DFT results

With HSE06, we obtain for CsScSe₂O₆ (Pnma, orthorhombic) a theoretical smallest direct gap of 5.89 eV and a theoretical electronic band gap Eg with SOC included of 5.86 eV. Experiment gives it an optical gap of 5.2 eV (298 K, UV-vis diffuse reflectance).
With HSE06, we obtain for BaTb2S4 (Pnma) (remark: 4f levels left out) a theoretical smallest direct gap of 2.58 eV.
With HSE06, we obtain for CsNpPo2 (P63/mmc) a theoretical smallest direct gap of 1.62 eV.
Calculations on InAgI₄ (I4̄, tetragonal) with r2SCAN+rVV10 yield a theoretical smallest direct gap of 2.21 eV and a theoretical electronic band gap Eg with SOC included of 1.93 eV.
With HSE06, we obtain for RuTeSe (P2₁3, cubic) a theoretical smallest direct gap of 1.36 eV, a theoretical electronic band gap Eg with SOC included of 1.12 eV and a theoretical Eg^dir (with SOC) of 1.31 eV.
With HSE06, we obtain for C₁₀H₈N₁₂O₂Zn₂ (C2/c, monoclinic) a theoretical smallest direct gap of 3.70 eV and a theoretical electronic band gap Eg with SOC included of 3.70 eV.
With HSE06, we obtain for CrAcPoO₆ (P3̄1c, trigonal) a theoretical smallest direct gap of 2.06 eV and a theoretical electronic band gap Eg with SOC included of 2.02 eV.
With GW (G0W0@r2SCAN), we obtain for V₃AlO₉ (C2/c, monoclinic) a theoretical smallest direct gap of 4.57 eV, a Z_VBM of 0.72 and a quasiparticle renormalization factor Z at the CBM of 0.73.
With r2SCAN+rVV10, we obtain for HgLi₂GeSe₄ (I4̄2m, tetragonal) a theoretical smallest direct gap of 1.39 eV and a theoretical electronic band gap Eg with SOC included of 1.27 eV. In the lab, HgLi2GeSe4 (orthorhombic, Pmn21) shows a band gap of 2.27 eV.
With r2SCAN, we obtain for Cu2CoSnSe4 (I-42m) a theoretical smallest direct gap of 0.50 eV and a theoretical electronic band gap Eg with SOC included of 0.36 eV.
Calculations on PbBiIO6 (P312) with HSE06 yield a theoretical smallest direct gap of 3.22 eV, a theoretical electronic band gap Eg with SOC included of 2.64 eV and a theoretical Eg^dir (with SOC) of 2.83 eV.
With HSE06, we obtain for Eu₈C₄N₇I₉ (P3m1, trigonal) a theoretical smallest direct gap of 2.60 eV and a theoretical electronic band gap Eg with SOC included of 2.31 eV.
With HSE06, we obtain for La₃AsO₃ (R3̄, rhombohedral) a theoretical smallest direct gap of 1.48 eV and a theoretical electronic band gap Eg with SOC included of 1.21 eV.
With HSE06, we obtain for RaTaF7 (P21/m) a theoretical smallest direct gap of 8.07 eV, a theoretical electronic band gap Eg with SOC included of 7.95 eV and a theoretical Eg^dir (with SOC) of 8.03 eV.
With GW (G0W0@r2SCAN), we obtain for alpha-AgSbS₂ (C2/c, monoclinic) a theoretical smallest direct gap of 2.35 eV, a Z_VBM of 0.76, a quasiparticle renormalization factor Z at the CBM of 0.78, a theoretical electronic band gap Eg with SOC included of 2.24 eV and a theoretical Eg^dir (with SOC) of 2.32 eV. Experimentally, it has a band gap of 1.7 eV (miargyrite).
With HSE06, we obtain for PbMg(CO3)2 (R-3) a theoretical smallest direct gap of 5.95 eV, a theoretical electronic band gap Eg with SOC included of 5.19 eV and a theoretical Eg^dir (with SOC) of 5.31 eV.
Calculations on LaBa₂KF₈ (I4̄m2, tetragonal) with HSE06 yield a theoretical smallest direct gap of 8.93 eV and a theoretical electronic band gap Eg with SOC included of 8.84 eV.
Calculations on Bi₂RaF₈ (C2/m, monoclinic) with HSE06 yield a theoretical smallest direct gap of 5.74 eV, a theoretical electronic band gap Eg with SOC included of 4.87 eV and a theoretical Eg^dir (with SOC) of 4.92 eV.
Calculations on UTl₂NaSe₄ (P2/m, monoclinic) with HSE06 yield a theoretical smallest direct gap of 1.33 eV.
Calculations on Bi2RuO5 (P21/c) with HSE06 yield a theoretical smallest direct gap of 1.70 eV.
With HSE06, we obtain for CrRaF₄ (I4/mcm, tetragonal) a theoretical smallest direct gap of 4.44 eV and a theoretical electronic band gap Eg with SOC included of 4.37 eV.
Calculations on Mn₂O₃ (R3̄, rhombohedral) with HSE06 yield a theoretical smallest direct gap of 2.34 eV. Experiment gives Mn2O3 (ζ, perovskite, P-1) a band gap of 0.45 eV (direct).
With HSE06, we obtain for CuLiGeF₆ (P3̄1c, trigonal) a theoretical smallest direct gap of 2.57 eV and a theoretical electronic band gap Eg with SOC included of 2.54 eV.
With HSE06, we obtain for Pb₂KBr₅ (I4/mcm, tetragonal) a theoretical smallest direct gap of 3.84 eV, a theoretical electronic band gap Eg with SOC included of 3.18 eV and a theoretical Eg^dir (with SOC) of 3.24 eV. In the lab, Pb2KBr5 (monoclinic, P21/c) shows a band gap of 4.12 eV.